Simulation summary

diamond (carbon) by revPBE+D3 -> isotropic shear modulus 534 GPa, isotropic Young's modulus 1141 GPa, isotropic Poisson's ratio 0.0690, elastic constant C11 1069 GPa, elastic constant C12 127 GPa, elastic constant C13 127 GPa [observed: shear modulus = 533.4 GPa (diamond), Young's modulus = 1000 GPa (diamond), Poisson's ratio = 0.0691 (single crystal), C11 = 1076 GPa (diamond, single crystal, 298 K, adiabatic), C12 = 124.7 GPa (diamond, single crystal, 250.2 K)]
scheelite-type barium tungstate [I41/a] by r2SCAN -> isotropic shear modulus 26.2 GPa, isotropic Young's modulus 69.1 GPa, isotropic Poisson's ratio 0.318, elastic constant C11 98.9 GPa, elastic constant C12 57.4 GPa, elastic constant C13 44.2 GPa
cubic Hf3N4 [I-43d] by r²SCAN+rVV10 -> isotropic shear modulus 130 GPa, isotropic Young's modulus 329 GPa, isotropic Poisson's ratio 0.265, elastic constant C11 433 GPa, elastic constant C12 134 GPa, elastic constant C13 134 GPa
half-Heusler ErPdBi by revTPSS -> isotropic shear modulus 42.7 GPa, isotropic Young's modulus 111 GPa, isotropic Poisson's ratio 0.297, elastic constant C11 145 GPa, elastic constant C12 64.2 GPa, elastic constant C13 64.2 GPa [observed: Young's modulus = 110 GPa (half-Heusler, polycrystal, spark plasma sintered, PEM)]
sodium beta-alumina (NaAl11O17) by rVV10 -> isotropic shear modulus 65.8 GPa, isotropic Young's modulus 172 GPa, isotropic Poisson's ratio 0.309, elastic constant C11 311 GPa, elastic constant C12 125 GPa, elastic constant C13 62.7 GPa [observed: Young's modulus = 210 GPa (β-Al2O3), Poisson's ratio = 0.25 (β-Al2O3), C11 = 338 GPa (beta alumina, single crystal, inelastic neutron scattering), C12 = 143 GPa (beta alumina, single crystal, inelastic neutron scattering)]
HfGeO4 [I41/a] by HSEsol -> isotropic shear modulus 111 GPa, isotropic Young's modulus 290 GPa, isotropic Poisson's ratio 0.310, elastic constant C11 465 GPa, elastic constant C12 194 GPa, elastic constant C13 153 GPa
rock-salt RbF [Fm-3m] by r²SCAN+D4 -> isotropic shear modulus 14.3 GPa, isotropic Young's modulus 37.2 GPa, isotropic Poisson's ratio 0.300, elastic constant C11 66.9 GPa, elastic constant C12 13.0 GPa, elastic constant C13 13.0 GPa [observed: shear modulus = 13 GPa (rocksalt), Young's modulus = 33.35 GPa (NaCl structure, polycrystal, 298 K, Voigt-Reuss-Hill average of single-crystal constants, from single-crystal elastic constants), Poisson's ratio = 0.299 (rock salt, 295 K, Hill average of single-crystal constants, ultrasonic pulse), C11 = 55.25 GPa (NaCl structure, single crystal, 298 K, adiabatic, ultrasonic), C12 = 13.95 GPa (NaCl structure, single crystal, 298 K, adiabatic, ultrasonic)]
B2 thallium chloride by r²SCANh -> isotropic shear modulus 11.2 GPa, isotropic Young's modulus 29.8 GPa, isotropic Poisson's ratio 0.323, elastic constant C11 47.5 GPa, elastic constant C12 18.4 GPa, elastic constant C13 18.4 GPa [observed: shear modulus = 9.2 GPa, Young's modulus = 25 GPa, Poisson's ratio = 0.33 (CsCl type, 300 K, Hill average from single-crystal constants, ultrasonic pulse), C11 = 40.1 GPa (single crystal), C12 = 15.5 GPa (cubic, single crystal, 298 K)]
filled skutterudite LaFe4Sb12 by r²SCAN+rVV10 -> isotropic shear modulus 66.5 GPa, isotropic Young's modulus 156 GPa, isotropic Poisson's ratio 0.171, elastic constant C11 197 GPa, elastic constant C12 19.9 GPa, elastic constant C13 19.9 GPa [observed: shear modulus = 57 GPa (skutterudite, 298 K, 99% dense), Young's modulus = 141 GPa (skutterudite, 298 K, 99% dense), Poisson's ratio = 0.23 (skutterudite, 298 K, 99% dense)]
zinc-blende ZnS by optB86b-vdW -> isotropic shear modulus 32.9 GPa, isotropic Young's modulus 86.1 GPa, isotropic Poisson's ratio 0.306, elastic constant C11 100 GPa, elastic constant C12 60.9 GPa, elastic constant C13 60.9 GPa [observed: shear modulus = 33 GPa (cubic, polycrystal, 293 K), Young's modulus = 74 GPa (polycrystal, CVD, treated at high temperature and pressure), Poisson's ratio = 0.28 (multispectral grade), C11 = 104 GPa (cubic, single crystal), C12 = 65.3 GPa (cubic, 293 K)]
LaRu4P12 [Im-3] by RPBE -> isotropic shear modulus 97.3 GPa, isotropic Young's modulus 241 GPa, isotropic Poisson's ratio 0.241, elastic constant C11 279 GPa, elastic constant C12 93.5 GPa, elastic constant C13 93.5 GPa
Ba (barium) [Im-3m] by MS2 -> isotropic shear modulus 5.81 GPa, isotropic Young's modulus 14.2 GPa, isotropic Poisson's ratio 0.218, elastic constant C11 11.7 GPa, elastic constant C12 6.7 GPa, elastic constant C13 6.7 GPa [observed: shear modulus = 4.8 GPa, Young's modulus = 12.4 GPa (bcc), Poisson's ratio = 0.28 (A2, 298 K), C11 = 12.6 GPa (single crystal), C12 = 8 GPa (single crystal)]
wurtzite cadmium sulfide by SCAN -> isotropic shear modulus 17.2 GPa, isotropic Young's modulus 47.2 GPa, isotropic Poisson's ratio 0.372, elastic constant C11 85.8 GPa, elastic constant C12 53.3 GPa, elastic constant C13 45.8 GPa [observed: shear modulus = 15 GPa (hexagonal, 293 K, polycrystal average from single-crystal data), Young's modulus = 45 GPa, Poisson's ratio = 0.364 (isotropic average of measured elastic constants), C11 = 84.31 GPa (wurtzite, single crystal, 300 K, adiabatic), C12 = 53.2 GPa (hexagonal, single crystal, constant electric field), C13 = 51 GPa]
Nb4AlC3 MAX phase by r²SCAN+D3 -> isotropic shear modulus 159 GPa, isotropic Young's modulus 388 GPa, isotropic Poisson's ratio 0.223, elastic constant C11 453 GPa, elastic constant C12 133 GPa, elastic constant C13 141 GPa [observed: shear modulus = 127 GPa, Young's modulus = 306 GPa, Poisson's ratio = 0.2 (413 MAX phase)]
Ta2AlC MAX phase [P63/mmc] by r²SCANh -> isotropic shear modulus 127 GPa, isotropic Young's modulus 317 GPa, isotropic Poisson's ratio 0.247, elastic constant C11 352 GPa, elastic constant C12 142 GPa, elastic constant C13 134 GPa [observed: shear modulus = 121 GPa (polycrystal, experiment), Young's modulus = 292 GPa (211 MAX phase), Poisson's ratio = 0.2 (211 MAX phase)]
hcp chromium monohydride by optB86b-vdW -> isotropic shear modulus 162 GPa, isotropic Young's modulus 402 GPa, isotropic Poisson's ratio 0.240, elastic constant C11 445 GPa, elastic constant C12 174 GPa, elastic constant C13 150 GPa
rock-salt sodium fluoride by r2SCAN -> isotropic shear modulus 35.5 GPa, isotropic Young's modulus 87.6 GPa, isotropic Poisson's ratio 0.232, elastic constant C11 119 GPa, elastic constant C12 22.3 GPa, elastic constant C13 22.3 GPa [observed: shear modulus = 31 GPa (polycrystal, 298 K), Young's modulus = 76 GPa, Poisson's ratio = 0.234 (298.15 K), C11 = 108.5 GPa (4.2 K), C12 = 24.59 GPa (300 K)]
ZrB12 [Fm-3m] by PBE0 -> isotropic shear modulus 210 GPa, isotropic Young's modulus 490 GPa, isotropic Poisson's ratio 0.169, elastic constant C11 438 GPa, elastic constant C12 152 GPa, elastic constant C13 152 GPa [observed: C11 = 443 GPa (low-temperature measurement), C12 = 129 GPa (low-temperature measurement)]
AlB2-type scandium diboride [P6/mmm] by PBE0 -> isotropic shear modulus 212 GPa, isotropic Young's modulus 471 GPa, isotropic Poisson's ratio 0.112, elastic constant C11 531 GPa, elastic constant C12 54.0 GPa, elastic constant C13 62.0 GPa [observed: Young's modulus = 480 GPa (experiment quoted from Levchenko et al.)]
spinel FeV2O4 by AM05 -> isotropic shear modulus 47.9 GPa, isotropic Young's modulus 132 GPa, isotropic Poisson's ratio 0.378, elastic constant C11 234 GPa, elastic constant C12 154 GPa, elastic constant C13 154 GPa
AlTi4N3 MAX phase by SCAN -> isotropic shear modulus 164 GPa, isotropic Young's modulus 392 GPa, isotropic Poisson's ratio 0.194, elastic constant C11 441 GPa, elastic constant C12 110 GPa, elastic constant C13 109 GPa [observed: shear modulus = 127 GPa (polycrystal, under 1 vol% TiN), Young's modulus = 310 GPa, Poisson's ratio = 0.22]